CuC6N4H6 (P21/c): calculated and measured properties

Volume: expt.: 10.61 Å³/atom (123 K, diffraction) | calculated: r2SCAN+rVV10 10.01 Å³/atom